Simulation summary

β-Si3N4 [P6_3/m] / PBEsol (remark: doubtful: it includes the strain energy of another functional's geometry) / energy of formation -1.27 eV/atom; vs experiment: formation enthalpy = -828 kJ/mol (powder, 298.15 K, fluorine combustion calorimetry)
MgCNi3 [Pm-3m] / RPBE / energy of formation -0.15 eV/atom
ReSSe, sheet / PBE / energy of formation -0.16 eV/atom
Al3PAsSb [Cm] / PBE+D3(BJ) / energy of formation -0.33 eV/atom
SnGeO4 [I41/a] / SevenNet-l3i5 (machine-learned potential) / energy of formation -1.51 eV/atom
Cr3RuAg4B2 [P4/mbm] / PBE / energy of formation 0.51 eV/atom
TiMoCo2 [Cmmm] / PBEsol / energy of formation -0.12 eV/atom
SrAuMnAs2 (strontium gold manganese arsenide) [I-4m2] / r2SCAN / energy of formation -0.72 eV/atom
ZrCrN2 [P4/mmm] / r2SCAN (remark: doubtful: it includes the strain energy of another functional's geometry) / energy of formation -1.34 eV/atom
Mg3CdZn2S6 (magnesium cadmium zinc sulfide) [Pm] / vdW-DF-cx / energy of formation -1.18 eV/atom
SnGeInSb3Te8 [Pm] / r2SCAN / energy of formation -0.06 eV/atom
Sc2TaBiO8 (scandium tantalum bismuth oxide) [I-4] / PBEsol / energy of formation -2.60 eV/atom
rock-salt NbN / MACE-MPA-0 (machine-learned potential) / energy of formation -0.93 eV/atom; vs experiment: NbN (ε, hexagonal, P63/mmc): formation enthalpy = -236.6 kJ/mol
La2NiHfO6 (lanthanum nickel hafnium oxide) [P4/mmm] / PBEsol / energy of formation -2.88 eV/atom
Cu-Au-Sn compound Cu2AuSn [F-43m] / PET-OMat-S (machine-learned potential) / energy of formation 0.05 eV/atom
SnGeSi [Pm] / LDA (remark: doubtful: it includes the strain energy of another functional's geometry) / energy of formation 0.10 eV/atom
Sn2TiNbO6 (tin titanium niobium oxide) [P4/mmm] / LDA (remark: doubtful: it includes the strain energy of another functional's geometry) / energy of formation -2.41 eV/atom
Al2B2N3As [Pmm2] / optB88-vdW (remark: doubtful: it includes the strain energy of another functional's geometry) / energy of formation -0.66 eV/atom
V3Sb2 (vanadium antimonide) [R-3m] / r2SCAN / energy of formation -0.21 eV/atom
WP2 [C2/m] / MS2 (remark: doubtful: it includes the strain energy of another functional's geometry) / energy of formation -0.33 eV/atom
SnPbSSe [R3m] / PBE / energy of formation -0.49 eV/atom
rock-salt VC [Fm-3m] / PBEsol / energy of formation -0.51 eV/atom; vs experiment: formation enthalpy = -100.8 kJ/mol (cubic, 298 K)
Al2AsSb [P3m1] / PBE / energy of formation -0.29 eV/atom
Ta2NbSi6 (tantalum niobium silicide) [C222] / r2SCAN+rVV10 (remark: doubtful: it includes the strain energy of another functional's geometry) / energy of formation -0.50 eV/atom